compound; symmetry; case; theory; remark; refractive index; birefringence; measured
CuSr2O2Cl2; I4/mmm, no. 139; -; HSEsol; of the electrons alone, at long wavelengths; 1.97; 0.144; -
tetragonal WBaO4; -; -; HSEsol; of the electrons alone, at long wavelengths; 1.80; 2.17e-05; refractive index = 1.84
cubic SrF2; -; -; GGA-PBE; of the electrons alone, at long wavelengths; 1.49; 0.000; refractive index = 1.442 (C1, at 589 nm)
antifluorite SnMg2; -; geometry optimized with r2SCAN; r2SCAN with spin-orbit coupling; by independent particles and with the shift to HSE06's gap, at long wavelengths; 3.93; 0.000; refractive index = 3.94
stibnite Sb2S3; Pnma; on the r2SCAN+rVV10 structure; r2SCAN with spin-orbit coupling; by independent particles and with the shift to HSE06's gap, at long wavelengths; 3.38; 0.568; refractive index = 4.46 (stibnite, at 589.3 nm, 293 K), size of the birefringence = 0.61 (stibnite, single crystal, at 610 nm, difference of two measured principal indices)
pyrite FeS2; Pa-3, no. 205; -; revPBE+D3; of the electrons alone, at long wavelengths; 4.41; 0.000; refractive index = 2.5 (pyrite type, at 496 nm)
6H-ZnBa3Sb2O9; -; -; HSE06+D3; of the electrons alone, at long wavelengths; 1.94; 0.0287; -
ZrSe3; P21/m; on the r2SCAN+rVV10 structure; r2SCAN+rVV10 with independent particles and HSE06's gap; at long wavelengths; 3.09; 0.598; -